In$_{2}$AuAgS$_{4}$ (space group No. 17) by PET-OMat-S+D3(BJ) (machine-learned potential) -> V/N 24.1 A^3/atom
Cu2BiScSe4 (space group Amm2) by PBE0 -> calculated band gap 1.64 eV
AgCuAl$_{2}$O$_{4}$ (space group No. 187) by mBJ -> average electron effective mass 0.92 m₀
F (space group Fmmm), at 4 GPa by HSE06+D3 -> cell parameter a 2.934 angstrom, length of lattice vector b 4.789 angstrom, unit-cell parameter c 6.854 angstrom, density 2.621 g/cm^3, average distance from each atom to its closest neighbor 1.386 angstrom, shortest bond length from F to its first coordination sphere 1.386 angstrom; vs observed: F2 (solid) at ambient pressure: density = 1.9 g/cm³
Cu$_{3}$Ir (space group No. 12), biaxially strained by +2% in the (001) plane by rVV10 -> density of electronic states g(E) within roughly 0.2 eV on either side of the Fermi level 0.672 states/eV per atom, ⟨v$_{F}$⟩ 3.776 10⁵ m/s
SnAg$_{2}$SrSe$_{4}$ (space group No. 121) by LDA -> density of electronic states g(E) within roughly 0.2 eV on either side of the Fermi level 0.068 states/eV per atom
La5CSe4 (space group I4) by mBEEF -> V/N 27.1 A^3/atom
HgSn$_{2}$PbTe$_{4}$ (space group No. 65) by HSE06 (remark: doubtful: it includes the strain energy of another functional's geometry) -> formation energy per atom -0.25 eV/atom
ZnCuRhHf (space group No. 119) by RPA@r2SCAN -> formation energy per atom -0.44 eV/atom
HfTa4MoSi4 (space group P4/m) by BEEF-vdW -> density of electronic states g(E) within roughly 0.2 eV on either side of the Fermi level 0.604 states/eV per atom
W$_{3}$Ti$_{2}$ (space group No. 166) by HSE06 (remark: doubtful: it includes the strain energy of another functional's geometry) -> formation energy per atom -0.01 eV/atom
Bi$_{2}$S$_{3}$ (space group No. 14) by rev-vdW-DF2 (remark: doubtful: it relaxed to a cell whose proportions differ from the given one's by over 8%) -> formation energy per atom -0.38 eV/atom; vs observed: Bi2S3 (orthorhombic, Pnma): formation enthalpy = -143.1 kJ/mol (298 K)
HfSn$_{3}$SSe$_{7}$ (space group No. 8) by rev-vdW-DF2 -> formation energy per atom -0.59 eV/atom
Sn$_{2}$ZrS$_{4}$Se$_{2}$ (space group No. 8), +1.6% uniaxial deformation along [010] by r2SCAN+D3(BJ) -> average electron effective mass 0.63 m₀
TaBi$_{2}$PO$_{8}$ (space group No. 13) by SevenNet-l3i5+D3(BJ) (machine-learned potential) -> V/N 14.4 A^3/atom
15R-ZnS (space group R3m), -1.5% uniaxial strain along [0001] by vdW-DF-C09 -> orientationally averaged effective hole mass (harmonic average) 0.401 m₀; vs observed: unstrained ZnS (phase not stated): hole mass = 0.58 m_e (300 K, zincblende and wurtzite not distinguished)
Lu$_{2}$OS$_{2}$ (space group No. 14) by HSE06 -> calculated band gap 3.81 eV
CsCl-type PbS by PBEsol+D3 -> calculated band gap 0.00 eV; vs observed: PbS (Fm-3m): band gap = 0.41 eV (powder, diffuse reflectance)
HfSnS2Se2 (space group P-3m1) by GLLB-SC -> calculated E$_{g}$^dir 2.093 eV
TlLu$_{3}$C (space group No. 221) by PET-OMat-S (machine-learned potential) -> shear modulus (VRH average) 76.87 GPa, aggregate Young's modulus Y (VRH) 177.2 GPa, C11 201.9 GPa, C12 26.59 GPa, C44 70.40 GPa, Poisson's ratio from the Hill-averaged bulk and shear moduli 0.153
Rb2KAu3Sb2 (space group R-3m, #166) by MACE-MPA-0 (machine-learned potential) (remark: without LO-TO splitting) -> highest-frequency Γ mode without LO–TO splitting 185 1/cm
CoTaSe$_{5}$ (space group No. 63), +1.5% uniaxial deformation along [100] by r2SCAN+rVV10 -> cell parameter a 3.436 angstrom, length of lattice vector b 12.20 angstrom, unit-cell parameter c 13.97 angstrom, density 7.200 g/cm^3, average distance from each atom to its closest neighbor 2.421 angstrom, shortest bond length from Se to its first coordination sphere 2.345 angstrom
murdochite-type MnMg$_{6}$O$_{8}$, +0.5% uniaxial deformation along [001] by GGA-PBEsol -> magnetization M 0.20 μB/atom
Cu$_{3}$Ta (space group No. 194) by EAM (force field) -> bulk modulus B$_{0}$ 180 GPa
CdCu$_{2}$Se$_{4}$ (space group No. 88) by r²SCAN -> V/N 21.2 A^3/atom
FeBr3 (space group R-3), at 0.5 GPa by HSE06 -> calculated band gap 2.40 eV
Ni$_{2}$CoPtB$_{4}$ (space group No. 6) by PET-OMat-S (machine-learned potential) -> lowest zone-center optical phonon frequency (negative if imaginary) 128.8 1/cm
PdAg2O (space group Cmcm) by GGA-PBEsol -> formation energy per atom -0.11 eV/atom
GaHg$_{2}$AgTe$_{4}$ (space group No. 121), (001)-plane biaxial strain: -2.25%, cell clamped out of plane by revPBE0 -> calculated E$_{g}$^dir 1.302 eV
BeZnTe2 (space group Pm) by r²SCAN -> cell parameter a 6.846 angstrom, length of lattice vector b 8.300 angstrom, unit-cell parameter c 7.184 angstrom, density 5.363 g/cm^3, average distance from each atom to its closest neighbor 2.498 angstrom, cell angle beta (conventional cell) 90.01 deg
Zr2Ti2Hg (space group Cmmm) by optB88-vdW (remark: doubtful: it includes the strain energy of another functional's geometry) -> formation energy per atom -0.12 eV/atom
AsOF (space group No. 4) by HSE06+D3(BJ) -> average electron effective mass 1.22 m₀